First-principles data

According to PBE, ordered Ga0.5Al0.5N [R3m] (at a pressure of 0.5 GPa) has a cell parameter a of 3.161 angstrom, a unit-cell parameter c of 15.49 angstrom, a calculated density of 4.634 g/cm3, a mean nearest-neighbor separation of 1.916 angstrom and a ⟨d⟩ from the N site to its 4 NNs of 1.936 angstrom. At the r2SCAN level, Ga3N2As [P3m1] (biaxially strained by +1% in the (0001) plane) shows a cell parameter a of 3.473 angstrom, a unit-cell parameter c of 8.613 angstrom, a calculated density of 5.759 g/cm3, a mean nearest-neighbor separation of 2.033 angstrom, a shortest center-to-vertex distance in the N coordination polyhedron of 1.946 angstrom and a largest N–ligand distance in the first coordination shell of 2.081 angstrom. According to PBE, InGaNAs [R3m] (at 4 GPa) has a cell parameter a of 3.754 angstrom, a unit-cell parameter c of 18.50 angstrom, a calculated density of 6.032 g/cm3, a mean nearest-neighbor separation of 2.132 angstrom, a shortest center-to-vertex distance in the As coordination polyhedron of 2.380 angstrom and a largest As–ligand distance in the first coordination shell of 2.621 angstrom. At the PBE level, alpha-cesium antimony chloride [P321] (biaxially strained by -0.75% in the (11-20) plane) shows a cell parameter a of 7.787 angstrom, a unit-cell parameter c of 9.417 angstrom, a calculated density of 3.206 g/cm3, a mean nearest-neighbor separation of 2.864 angstrom, a shortest center-to-vertex distance in the Cs coordination polyhedron of 3.792 angstrom and a largest Cs–ligand distance in the first coordination shell of 4.044 angstrom. As measured, unstrained Cs3Sb2Cl9 (P321) has a = 7.633, c = 9.345 Å (diffraction). At the r2SCAN level, LaThW2B8 [Amm2] (biaxially strained by -0.75% in the (001) plane) shows a cell parameter a of 3.719 angstrom, a lattice parameter b of 7.501 angstrom, a unit-cell parameter c of 9.755 angstrom, a calculated density of 10.07 g/cm3, a mean nearest-neighbor separation of 2.055 angstrom and a shortest center-to-vertex distance in the B coordination polyhedron of 1.743 angstrom. According to PBEsol, SnGe2N4 [Imma] (-2% biaxial strain in the (001) plane) has a cell parameter a of 5.889 angstrom, a lattice parameter b of 5.929 angstrom, a unit-cell parameter c of 8.648 angstrom, a calculated density of 7.038 g/cm3, a mean nearest-neighbor separation of 1.946 angstrom and a shortest center-to-vertex distance in the N coordination polyhedron of 1.872 angstrom. At the PBE level, HfNb5N6 [C2/m] (+1.5% uniaxial strain along [100]) shows a cell parameter a of 16.48 angstrom, a lattice parameter b of 3.099 angstrom, a unit-cell parameter c of 5.485 angstrom, a calculated density of 9.099 g/cm3, a mean nearest-neighbor separation of 2.200 angstrom and a shortest center-to-vertex distance in the Hf coordination polyhedron of 2.168 angstrom. According to r2SCAN, Al2B3N3P2 [Cm] has a cell parameter a of 9.783 angstrom, a lattice parameter b of 3.068 angstrom, a unit-cell parameter c of 7.538 angstrom, a calculated density of 3.131 g/cm3, a mean nearest-neighbor separation of 1.714 angstrom and a lattice angle β of the conventional cell of 116.8 °. According to r²SCAN+D3(BJ), Ta2WMoS8 [Pmm2] has a cell parameter a of 3.254 angstrom, a lattice parameter b of 12.22 angstrom, a unit-cell parameter c of 5.646 angstrom, a calculated density of 6.646 g/cm3, a mean nearest-neighbor separation of 2.422 angstrom and a shortest center-to-vertex distance in the S coordination polyhedron of 2.415 angstrom. At the PBE+U level, Eu2PtGa10 [I4/mmm] shows a cell parameter a of 4.417 angstrom and a unit-cell parameter c of 27.31 angstrom. At the PBEsol level, La4Mn3FeSi4 [Pmm2] (biaxially strained by +3% in the (001) plane) shows a cell parameter a of 4.155 angstrom, a lattice parameter b of 8.267 angstrom, a unit-cell parameter c of 6.952 angstrom, a calculated density of 6.180 g/cm3, a mean nearest-neighbor separation of 2.570 angstrom and a shortest center-to-vertex distance in the La coordination polyhedron of 2.980 angstrom. According to r2SCAN, MgNi4S6 [R-3] (-0.5% strain applied along the [0001] axis) has a cell parameter a of 5.881 angstrom, a unit-cell parameter c of 16.11 angstrom, a calculated density of 4.661 g/cm3, a mean nearest-neighbor separation of 2.315 angstrom, a shortest center-to-vertex distance in the S coordination polyhedron of 2.293 angstrom and a largest S–ligand distance in the first coordination shell of 2.476 angstrom. At the PBE level, MgZn5O6 [P-3m1] shows a cell parameter a of 3.058 angstrom, a unit-cell parameter c of 14.97 angstrom, a calculated density of 6.126 g/cm3, a mean nearest-neighbor separation of 2.157 angstrom, a shortest center-to-vertex distance in the O coordination polyhedron of 2.128 angstrom and a largest O–ligand distance in the first coordination shell of 2.176 angstrom. According to PBE, LaTiFe4Si4 [C2/m] has a cell parameter a of 10.22 angstrom, a lattice parameter b of 3.931 angstrom, a unit-cell parameter c of 7.831 angstrom, a calculated density of 5.939 g/cm3, a mean nearest-neighbor separation of 2.376 angstrom and a lattice angle β of the conventional cell of 111.8 °. According to PBEsol, an ultrathin sheet of Hf2ZrSnSe8 has a cell parameter a of 7.491 angstrom, a lattice parameter b of 13.02 angstrom, a mean nearest-neighbor separation of 2.667 angstrom, a thickness t measured between outermost atomic centres of 3.177 angstrom, a shortest center-to-vertex distance in the Zr coordination polyhedron of 2.681 angstrom and a largest Zr–ligand distance in the first coordination shell of 2.685 angstrom. At the PBE level, SrNi2Si4 [Fddd] shows a cell parameter a of 5.057 angstrom, a lattice parameter b of 9.670 angstrom and a unit-cell parameter c of 21.08 angstrom. At the rev-vdW-DF2 level, VGe2Bi [R3m] shows a cell parameter a of 3.545 angstrom, a unit-cell parameter c of 23.85 angstrom, a calculated density of 7.777 g/cm3 and a mean nearest-neighbor separation of 2.634 angstrom. According to PBE+U, Eu2Cu3As4 [Ibam] has a cell parameter a of 10.22 angstrom, a lattice parameter b of 12.03 angstrom and a unit-cell parameter c of 5.958 angstrom. At the PBE level, PdNiSi [P-62m] (biaxially strained by +2% in the (11-20) plane) shows a cell parameter a of 6.214 angstrom, a unit-cell parameter c of 3.572 angstrom, a calculated density of 8.241 g/cm3, a mean nearest-neighbor separation of 2.366 angstrom, a shortest center-to-vertex distance in the Si coordination polyhedron of 2.304 angstrom and a largest Si–ligand distance in the first coordination shell of 2.620 angstrom. At the PBE level, MgPd3 [Cmmm] (-2.4% uniaxial strain along [001]) shows a cell parameter a of 5.717 angstrom, a lattice parameter b of 7.543 angstrom, a unit-cell parameter c of 2.877 angstrom, a calculated density of 9.198 g/cm3, a mean nearest-neighbor separation of 2.769 angstrom and a shortest center-to-vertex distance in the Mg coordination polyhedron of 2.769 angstrom. At the r2SCAN level, pre-perovskite PTO (biaxially strained by +2.4% in the (001) plane) shows a cell parameter a of 12.77 angstrom, a unit-cell parameter c of 3.745 angstrom, a calculated density of 6.593 g/cm3, a mean nearest-neighbor separation of 1.920 angstrom, a shortest center-to-vertex distance in the Ti coordination polyhedron of 1.780 angstrom and a largest Ti–ligand distance in the first coordination shell of 1.943 angstrom. As measured, unstrained PbTiO3 (P4mm) has a density of 7.96 g/cm³. As measured, unstrained PbTiO3 (I4/m) has a = 12.385, c = 3.82 Å (293 K, diffraction). At the PBE level, ordered Mo0.5W0.5O3 [P4mm] shows a cell parameter a of 5.331 angstrom, a unit-cell parameter c of 4.065 angstrom, a calculated density of 5.401 g/cm3, a mean nearest-neighbor separation of 1.821 angstrom, a shortest center-to-vertex distance in the O coordination polyhedron of 1.714 angstrom and a largest O–ligand distance in the first coordination shell of 1.913 angstrom. At the PBE level, PtCuAl3 [P-3m1] shows a cell parameter a of 4.241 angstrom, a unit-cell parameter c of 10.14 angstrom, a calculated density of 7.140 g/cm3 and a mean nearest-neighbor separation of 2.489 angstrom. According to r2SCAN, TiAlAs [Fdd2] (+1.2% biaxial strain in the (001) plane) has a cell parameter a of 5.083 angstrom, a lattice parameter b of 8.935 angstrom, a unit-cell parameter c of 8.470 angstrom, a calculated density of 5.172 g/cm3, a mean nearest-neighbor separation of 2.659 angstrom and a shortest center-to-vertex distance in the Ti coordination polyhedron of 2.656 angstrom.